Computed values

* HfCo6Ge4Si2 (P-6m2): r2SCAN computed band gap 0.00 eV
* tetragonal Nb$_{2}$MnO$_{6}$ (P4$_{2}$/mnm, No. 136), [110] axis strained uniaxially by +1.6%: LDA+U computed band gap 1.00 eV
* hexagonal GaN (P6$_{3}$/mmc, No. 194): PBE0@PBE computed band gap 3.39 eV [measured: GaN (hexagonal, P63mc): band gap = 3.4 eV]
* trigonal In₂GaAlN₄ (P3m1), at 6 GPa: HSE06@PBE computed band gap 1.71 eV
* orthorhombic SnO (Pmn2$_{1}$, No. 31), [001] axis strained uniaxially by -2%: HSE06+D3(BJ) computed band gap 2.01 eV [measured: unstrained SnO (P4/nmm): band gap = 0.7 eV]
* tetragonal ZrHfLaNaO$_{6}$ (I$\bar{4}$, No. 82): LDA computed band gap 3.79 eV
* Ga5AlP6 (Cm), +0.75% shear strain between [001] and [010]: GLLB-SC computed band gap 2.59 eV
* AuInTe2 (P-6m2), at 1 GPa: PBEsol computed band gap 0.00 eV